HSE06 gives TiNiSi4 in R-3m a heat of formation of -0.35 eV per atom.
r2SCAN+D4 gives orthorhombic Cs2Li4AsSb in Pmm2 (remark: doubtful) a directional harmonic mean hole mass ⟨1/m_h*⟩⁻¹ of 0.418 m_e.
PBEsol0 predicts that triclinic InFeF6 in P-1 has a net spin moment of 0.00 Bohr magnetons per atom.
BEEF-vdW predicts that La4Ga2Al in R-3m has a D(E) averaged from about 0.2 eV below to about 0.2 eV above E_F of 1.118 states/eV per atom.
LDA predicts that cubic PdAg3N in Pm-3m has a D(E) averaged from about 0.2 eV below to about 0.2 eV above E_F of 0.131 states/eV per atom.
r2SCAN gives GaAlAsSb in Pmm2 (-0.5% biaxial strain in the (001) plane) (remark: without LO-TO splitting) a highest phonon wavenumber at q = 0 (without LO–TO splitting) of 352 cm⁻¹.
HSE06 gives K2PbS2O8 in R-3m a volume of 14.4 Å³ per atom. Experimentally, it has a volume of 14.00 Å³/atom (diffraction).
rev-vdW-DF2 predicts that trigonal Pb2Sn4Se5Te in P3m1 (remark: doubtful: it includes the strain energy of another functional's geometry) has a heat of formation of -0.47 eV per atom.